According to r²SCAN+rVV10, Ag2CdSnTe3S [Cm] has an atomic volume of 30.7 Å³/atom.
According to r²SCAN, the inverse Heusler Fe2CoAl (331) surface has a surface energy γ of 2.38 J/m2.
According to r²SCAN, Sr2MnHfO6 [I4/m, No. 87] has a lowest optical phonon frequency at Γ of 32 1/cm.
According to G0W0 from r²SCAN, before the exciton, LaCO [C2/m] has a calculated Eg (G0W0, no excitonic correction) of 5.12 eV.
At the G0W0 from r²SCAN level, orthorhombic CaHfO3 [Pnma, No. 62] shows a G0W0 onset of fast impact ionisation for electrons of 10.05 eV, a calculated G0W0 quasiparticle gap used in the ionisation rate calculation of 6.88 eV, an onset energy of fast impact ionization for holes (G0W0) of 16.1 eV and a G0W0 electron lifetime at 15 eV above the CBM of 1.05 fs.
At the r²SCAN level, alpha-Ta2C shows a bulk modulus K of 273 GPa.
According to r²SCAN, from the optical spectrum, Ni2TaAl [Fm-3m, No. 225] has a Drude plasma frequency of 4.20 eV.
At the r²SCAN, with independent particles level, CoBe2 [Cmcm, No. 63] shows a k (film, λ = 193 nm) of 1.65, a refractive index n of the film at 193 nm of 1.54 and a thickness needed to block 193 nm light to OD 3 of 66 nm.
At the HSE level, M'-LuTaO4 shows a calculated Eg of 5.75 eV.
According to Boltzmann equation in r²SCAN+rVV10, Ba2MnS3 [Pnma, No. 62] has a fraction of the phonon thermal conductivity carried by interband tunneling at 300 K (r2SCAN BTE) of 5.23 % and a ⟨Γ/ω⟩ (phonon BTE, r2SCAN, 300 K) of 1.57 %.
At the r²SCAN+rVV10 level, orthorhombic LaScO3 [Pnma, No. 62] shows a shear modulus of 88 GPa and a Young's modulus E of 225 GPa.
According to r²SCAN, from the optical spectrum, La4Zn3Bi8 [I-42m, No. 121] has a Drude plasma frequency of 4.36 eV.
According to r²SCAN, the CaCuSb (0001) surface [P6_3/mmc, No. 194] has a workfunction of 1.39 eV.
At the r²SCAN+rVV10 level, the Ca3LaIn4 (01-15) surface [R-3m, No. 166] (remark: perhaps lowered by a distortion) shows a surface energy γ of 0.92 J/m2.
At the r²SCAN level, CaCuGe2 [Cmcm, No. 63] shows a ΔEf of -0.45 eV per atom.
At the r²SCAN+rVV10 level, MgPd2Si [Cmcm, No. 63] shows a bulk modulus K of 125 GPa.
According to a learned potential, harmonic, on a structure that the potential relaxed and DFT didn't, Hf3Ir [I-42m] has a MLIP-predicted lowest ω_opt(Γ) (< 0 if imaginary) of 47 1/cm, a highest zone-centre mode wavenumber from an ML force field neglecting LO/TO splitting of 153 1/cm, a lowest vibrational wavenumber among modes that double the unit cell (machine-learned force field, negative when imaginary) of 12 1/cm, a largest imaginary phonon frequency from a machine-learning potential (given as negative, 0 if none) of 0 1/cm, a highest phonon wavenumber calculated with a machine-learning force field of 159 1/cm and a ⟨ωph⟩ (ML potential) of 105 1/cm.
According to r²SCAN, BaMg2Pb2 [P4/nmm, No. 129] has an atomic volume of 30.6 Å³/atom. In experiments on it, the volume is 30.27 Å³/atom (diffraction).
According to r²SCAN+U, natisite-type Li2VSiO5 (remark: without LO-TO splitting) has a highest-frequency Γ mode without LO–TO splitting of 1004 1/cm.
At the r²SCAN level, the Pt8Zn (100) surface [I4/mmm, No. 139] shows a surface energy γ of 1.95 J/m2.
At the r²SCAN level, L10 CrPt shows an atomic volume of 14.3 Å³/atom.
According to r²SCAN, Nd5Se7 [C2/m, No. 12] has a photon-energy span of the optically clear window above the lowest-lying plasmon mode of 0.21 eV, a width of the hyperbolic energy window of 0.63 eV, a chroma √(a*² + b*²) of 10, a color coordinate L* of 53, an a* (+ red, − green) of 0.00 and a CIELAB b* of -10.
According to r²SCAN+rVV10, GeS2F12 [Pnnm, No. 58] has a ΔEf of -2.10 eV per atom.
According to r²SCAN, HfZrTi2As2 [I4mm, No. 107] has a ΔEf of -1.04 eV per atom.
At the r²SCAN level, the Sc4SiTe3 (121) surface [P2/c, No. 13] shows a workfunction of 3.50 eV.
At the r²SCAN level, Ca2Au7Al3 [P2/m] shows a spread of SC gap Δ(k) over the FS, r2SCAN of 56 %, a ξ0 (clean limit) of 223 nm, an intrinsic London penetration depth calculated with r²SCAN of 48 nm, a λ⟨ω²⟩ (r2SCAN) of 113 meV² and a logarithmic moment ω_log of the Eliashberg spectral function at the r2SCAN level of 5.3 meV.
According to ensemble Monte Carlo (on r²SCAN's valleys corrected by HSE06), Mg3ZnO4 [I4/mmm, No. 139] (bands: hse06, direction: fastest, kelvin: 300, field: 300, length: 50) has a maximum electron drift velocity of 2.46 10⁷ cm/s, an electric field to reach 90% of the maximum electron drift velocity of 510 kV/cm, an electron drift velocity vd at E = 300 kV/cm of 1.70 10⁷ cm/s, a mean electron energy ⟨E⟩ (F = 300 kV/cm) of 0.086 eV, an electron ⟨v⟩ over the first 50 nm travelled at F = 300 kV/cm of 1.65 10⁷ cm/s and a Monte Carlo electron mobility along the field of 250 cm²/(V s).
According to HSE, SbAsTe3 [C2/m, No. 12] has a calculated direct band gap of 1.03 eV.
At the the bands' velocities (r²SCAN, with PBEsol's spin-orbit correction) level, Zr2CBi [P63/mmc] shows a plasma frequency (r2SCAN, with any SOC correction) of 5.24 eV.
According to phonons alone in PBEsol, with the spins held in order, at 300 K, YFeCo3B [P6/mmm] has an electron mean free path due to electron-phonon scattering at 300 K of 2.2 nm and a phonon-limited electrical resistivity at 300 K of 143.37 μΩ-cm.
At the the Boltzmann equation for a metal (on r²SCAN's electron-phonon coupling, with PBEsol's spin-orbit correction) level, Ta2CrB2 [P4/mbm] shows a r2SCAN electron mean free path at 300 K, including any spin-orbit correction of 9.9 nm, an intrinsic (phonon-limited) resistivity ρe-ph at T = 300 K (r²SCAN plus SOC correction, if any) of 38.78 μΩ-cm, a 300 K resistivity of 8-nm-wide square nanowires from r2SCAN, corrected for spin-orbit interaction where applicable of 47.7 μΩ-cm, an electron momentum relaxation time at 300 K (Drude model) of 24.8 fs, a resistivity along the most resistive direction divided by that along the least resistive (r²SCAN, any spin-orbit correction included) of 1.32 and a phonon-limited resistivity at 300 K along the most conductive direction (r2SCAN, with any spin-orbit correction) of 32.56 μΩ-cm.
At the r²SCAN+U level, BaCu2O2 [I4_1/amd, No. 141] shows a shear modulus of 23 GPa and a Young's modulus E of 63 GPa.